How well do first-principles methods describe BiHg4Se2Cl5 (P21/c)?

### Band gap
| source | value | notes |
|---|---|---|
| HSE06 hybrid DFT | 3.06 eV | calculated |
| r2SCAN+rVV10 | 2.56 eV | calculated |
| DD-RSH-CAM | 3.60 eV | calculated |
| experiment | 2.53 eV | powder, diffuse reflectance |